zinc-blende BP (F-43m) by PET-MAD-S 1.6 (machine-learned potential) (remark: without LO-TO splitting) → ω$_{max}$(Γ) 803 cm^-1 [experiment: highest zone-centre phonon = 794 cm⁻¹ (zinc blende, 300 K, Raman scattering)]
hafnium tin oxide (HfSnO$_4$) (Cmmm, no. 65), (001)-plane biaxial strain: +2.4%, cell clamped out of plane by CHGNet 0.3.0+D3(BJ) (machine-learned potential) (remark: without LO-TO splitting) → ω$_{max}$(Γ) 653 cm^-1
tetragonal BaTiO$_3$ (P4mm, no. 99), uniaxial [100] strain of -1% by r2SCAN (remark: without LO-TO splitting) → ω$_{max}$(Γ) 560 cm^-1 [experiment: unstrained BaTiO3 (P4mm): highest zone-centre phonon = 515 cm⁻¹ (single crystal, Raman)]
cobalt nickel silicide (Co$_2$NiSi$_6$) (I4/mmm, no. 139), (001)-plane biaxial strain: +2.4%, cell clamped out of plane by PET-OMat-S (machine-learned potential) (remark: without LO-TO splitting) → ω$_{max}$(Γ) 369 cm^-1
antifluorite Rb2S (Fm-3m), at 3 GPa by PBEsol (remark: without LO-TO splitting) → ω$_{max}$(Γ) 187 cm^-1
cesium titanium chloride (Cs$_2$TiCl$_6$) (Fm$\bar{3}$m, no. 225), at 4.5 gigapascals by PBEsol (remark: without LO-TO splitting) → ω$_{max}$(Γ) 344 cm^-1
Ta$_2$Mo$_4$CN$_5$ (P3m1, no. 156) by PET-OMat-S (machine-learned potential) (remark: without LO-TO splitting) → ω$_{max}$(Γ) 640 cm^-1
hexagonal VB$_2$, uniaxial [1$\bar{1}$00] strain of -1.6% by PET-OMat-S (machine-learned potential) (remark: without LO-TO splitting) → ω$_{max}$(Γ) 955 cm^-1
ZrW3Si2Ge2 (Pmm2) by PET-OMat-S (machine-learned potential) (remark: doubtful: it relaxed to a cell whose proportions differ from the given one's by over 8%; without LO-TO splitting) → ω$_{max}$(Γ) 389 cm^-1
SbTaBr8 (P2/m) by SevenNet-0+D3(BJ) (machine-learned potential) (remark: without LO-TO splitting) → ω$_{max}$(Γ) 229 cm^-1
intermetallic BaAg$_3$Ga$_4$ (P4/mmm, no. 123) by PET-OMat-S (machine-learned potential) (remark: without LO-TO splitting) → ω$_{max}$(Γ) 163 cm^-1
C, free-standing 2D crystal, biaxially strained in plane by -2.4% by PBEsol (remark: without LO-TO splitting) → ω$_{max}$(Γ) 1725 cm^-1
tin cadmium sulfide (SnCdS$_2$) (P4/mmm, no. 123) by PBEsol (remark: without LO-TO splitting) → ω$_{max}$(Γ) 200 cm^-1
Sb$_2$Te$_3$, free-standing 2D crystal by LDA (remark: without LO-TO splitting) → ω$_{max}$(Γ) 179 cm^-1
intermetallic Na$_3$Cd (Fm$\bar{3}$m, no. 225) by PBEsol (remark: without LO-TO splitting) → ω$_{max}$(Γ) 145 cm^-1
lead selenide (PbSe), free-standing 2D crystal, biaxially strained in plane by +1.2% by PET-OMAD-S (machine-learned potential) (remark: without LO-TO splitting) → ω$_{max}$(Γ) 168 cm^-1